First-principles data

LaNi2P2 in I4/mmm, (100) surface, 6.0 Å film
functional: PET-OMat-S (machine-learned potential)
γ_surf: 1.20 J m-2

ordered W0.5Mo0.5Te2 in P-6m2, Al atom occupying a Mo lattice site, 1 in every 4 substituted
functional: rev-vdW-DF2
ΔE_sub: 2.33 eV

Na4H3F in Pm-3m
functional: PW91
v_L (polycrystal): 5.735 km s⁻¹
transverse elastic wave velocity in the polycrystal: 3.520 km s⁻¹
θ_D^el: 484.4 K

monoclinic Nb6C5 (110) surface in C2/m, 4.5 Å thick film
functional: SevenNet-0 (machine-learned potential)
γ_surf: 2.12 J m-2

wurtzite GaAs in P63mc, (11-20) surface, 8.0 Å film
functional: PBE+D3
E_vac − E_VBM: 5.17 eV
measured: GaAs (F-43m): ionisation energy = 5.56 eV

Zn2SSe in P3m1, (11-20) surface, 5.8 Å film
functional: HSE06@PBE
E_vac − E_VBM: 6.78 eV

ordered Hf0.5Ti0.5O2 (010) surface in Pc, 14.2 Å thick film
functional: GGA-PBEsol
calculated minimum vertical band gap: 2.682 eV

Nb2GaC MAX phase in P63/mmc, P substituting for C, 1 in 8
functional: GGA-PBE
ΔE_sub: 1.47 eV

Ag3Sb in Pmmn, under +2% of biaxial strain in the (010) plane
functional: r2SCAN+rVV10
electronic density of states near the Fermi level (within about 0.4 eV): 0.208 states/eV per atom

MnFe2Al in I4/mmm, neutral Fe-on-Mn antisite, 32-atom cell
functional: GGA-PBEsol
total spin moment per cell: 1.033 Bohr magnetons
largest local magnetic moment (spin contribution): 2.299 Bohr magnetons

PtS2 in P-3m1, sheet, 3 layers
functional: PBE+D3(BJ)
E_vac − E_VBM: 5.40 eV

Heusler ScCu2In in Fm-3m, Pb substituting for In, 1 in 8
functional: GGA-PBE
remark: doubtful
ΔE_sub: 0.56 eV

Zn5SSe3Te in Imm2, neutral Zn vacancy (site 2 of 5), 30-atom cell
functional: r²SCAN
average outward movement of the atoms coordinating the defect site: -0.231 angstrom
largest displacement of a host atom: 0.605 angstrom

TaMoSe4, sheet
functional: WC
E_form: -0.71 eV atom⁻¹

Ga2CO (11-20) surface in P3m1, 5.0 Å thick film
functional: r²SCAN
E_vac − E_VBM: 5.13 eV

CoNi in R-3m, neutral Co vacancy defect, in the cobalt-rich limit, using a cell of 32 atoms
functional: GGA-PBEsol
defect formation energy: 1.80 eV

Ti4AlSi4Ge3 in C2
functional: r²SCAN
electronic density of states near the Fermi level (within about 0.4 eV): 0.412 states/eV per atom
ΔH_mix relative to TiSiGe (Fdd2) and TiAlSi (Fdd2): -10.52 meV atom⁻¹

ordered SrHf0.5Zr0.5O3 (100) surface in I4/m, 11.5 Å thick film
functional: DFT-LDA
remark: doubtful: it includes the strain energy of another functional's geometry
γ_surf: 1.52 J m-2

w-BN in P63mc, (11-20) surface, 5.1 Å film
functional: HSEsol
calculated minimum vertical band gap: 5.306 eV
measured: BN (hexagonal (layered), P63/mmc): smallest direct gap = 6.42 eV (film, 300 K, photocurrent excitation spectroscopy)

BaSr3Mg2P3Cl3 in Cm
functional: HSE
calculated band gap: 1.17 eV

B2 RuAl, neutral C interstitial defect, in the ruthenium-rich limit, using a cell of 32 atoms
functional: GGA-PBE
defect formation energy: 1.18 eV

zinc-blende GaSb in F-43m, (110) surface, 8.8 Å film
functional: GGA-PBE
E_vac − E_VBM: 4.53 eV
measured: ionisation energy = 4.91 eV ((110) face)

HfNbO4 in P-4m2
functional: GGA-PBE
remark: doubtful
electronic density of states near the Fermi level (within about 0.4 eV): 0.523 states/eV per atom

tetragonal MoO2 (001) surface, 7.9 Å thick film
functional: GGA-PBEsol
remark: doubtful: the cells may differ in a second way, such as a distortion that only some of them made, so their differences needn't come from the stated change
γ_surf: 1.27 J m-2